[PBE] α-quartz silicon(IV) oxide (#154): volume = 13.4 Å^3/atom; vs lab value: volume = 13.03 Å³/atom (diffraction)
[PBEsol] monoclinic Cs3 Cu8 Se6 (#12), biaxially strained by +1% in the (001) plane: volume = 21.9 Å^3/atom; vs lab value: unstrained Cs3 Cu8 Se6 (C2/m): volume = 22.98 Å³/atom (diffraction)
[BLYP] cubic ZnF2 (zinc(II) fluoride) (#225): volume = 11.3 Å^3/atom; vs lab value: ZnF2 (P42/mnm): volume = 11.56 Å³/atom (293 K, diffraction)
[GFN1-xTB (tight binding)] Al2PAs (R3m), at 1 GPa: volume = 21.2 Å^3/atom
[r2SCAN] Cs2PtC2 (P-3m1): volume = 29.4 Å^3/atom; vs lab value: volume = 28.71 Å³/atom (diffraction)
[r2SCAN] bcc wolfram: volume = 15.7 Å^3/atom; vs lab value: volume = 15.85 Å³/atom (diffraction)
[PBEsol] hexagonal Ga1 O3 Sc1 (#194): volume = 11.0 Å^3/atom
[PET-OMat-S (machine-learned potential)] trigonal As6 Ga1 In5 (#156): volume = 28.7 Å^3/atom
[PET-OMat-S+D3(BJ) (machine-learned potential)] orthorhombic Ge3 Na1 P3 (#26), biaxially strained by -3% in the (001) plane: volume = 21.0 Å^3/atom; vs lab value: unstrained Ge3 Na1 P3 (Pmc21): volume = 22.51 Å³/atom (93 K, diffraction)
[r2SCAN] monoclinic N5 Nb1 Ti4 (#12), biaxially strained by -1% in the (010) plane: volume = 9.7 Å^3/atom
[r2SCAN] La3NbO7 (Cmcm), -2.4% biaxial strain in the (001) plane: volume = 14.5 Å^3/atom; vs lab value: unstrained La3NbO7 (Cmcm): volume = 15.01 Å³/atom (diffraction)
[PBE] hexagonal Pr1 Pt1 Sn1 (#189): volume = 23.3 Å^3/atom